DFT results

r²SCAN run on GdNiO2 [No. 123], at 4 GPa finished: total magnetic moment per atom = 2.0 μ_B/atom
r²SCAN run on FeMnO3 [No. 11] finished: total magnetic moment per atom = 1.4 μ_B/atom
TM run on VBBiO [No. 129] finished: total magnetic moment per atom = 0.4 μ_B/atom
r²SCAN run on Co2PdGeSi2 [No. 123] finished: total magnetic moment per atom = 0.3 μ_B/atom
PBEsol run on CaEu2Al6Ge6 [P-31m], -1.5% biaxial strain in the (0001) plane finished: total magnetic moment per atom = 0.9 μ_B/atom
GAM run on CrVF6 [No. 148] finished: total magnetic moment per atom = 0.6 μ_B/atom
optPBE-vdW run on Rb2MnBr4 [No. 69], [001] axis strained uniaxially by +2% finished: total magnetic moment per atom = 0.0 μ_B/atom
M06-SX run on CrInTe4 [P2/m], -3% uniaxial strain along [010] finished: total magnetic moment per atom = 0.0 μ_B/atom
optB86b-vdW run on VO2 [Fm-3m] finished: total magnetic moment per atom = 0.3 μ_B/atom
PBEsol run on Ba3Mn2S6 [No. 139], FM finished: total magnetic moment per atom = 0.7 μ_B/atom
GAM run on MnCo3 [No. 166] finished: total magnetic moment per atom = 2.2 μ_B/atom; vs experiment: Co0.75Mn0.25 (alloy, Fm-3m): saturation moment per atom = 0.5 μB (magnetisation)
SOGGA run on CrPtF6 [No. 2], FM finished: total magnetic moment per atom = 0.2 μ_B/atom
PBEsol run on ordered HgMnSe0.5Te1.5 [No. 156] finished: total magnetic moment per atom = 1.2 μ_B/atom
rev-vdW-DF2 run on Ni2CoSn [F-43m] finished: total magnetic moment per atom = 0.2 μ_B/atom
AM05+SOC run on CrRuFe2 [No. 123], [110] axis strained uniaxially by +0.8% (remark: doubtful) finished: total magnetic moment per atom = 0.4 μ_B/atom
HSE06 run on BaTi2AlO6 [No. 8], [001] axis strained uniaxially by +2% finished: total magnetic moment per atom = 0.1 μ_B/atom
PBEsol run on RuCo4Ag3 [No. 47], fixed RuCo4Ni3 cell finished: total magnetic moment per atom = 0.7 μ_B/atom
LDA run on Ni9ZnBi2 [No. 123] finished: total magnetic moment per atom = 0.0 μ_B/atom
AM05 run on ScFeGe [I4/mmm], spins ferromagnetic finished: total magnetic moment per atom = 0.0 μ_B/atom
r²SCAN run on PuAl2 [No. 191] (remark: not the ground state; doubtful: it relaxed to a cell whose proportions differ from the given one's by over 8%) finished: total magnetic moment per atom = 1.9 μ_B/atom
PBEsol run on Mg4CrSTe4 [No. 82] finished: total magnetic moment per atom = 0.4 μ_B/atom
HSE12s run on Mn2HfWO8 [No. 65] finished: total magnetic moment per atom = 0.7 μ_B/atom
PBEsol run on Mg2ScNi9 [R-3m], +2% biaxial strain in the (0001) plane finished: total magnetic moment per atom = 0.1 μ_B/atom
r²SCAN run on LaMnGe [No. 59], up-down-up-down spin configuration finished: total magnetic moment per atom = 0.0 μ_B/atom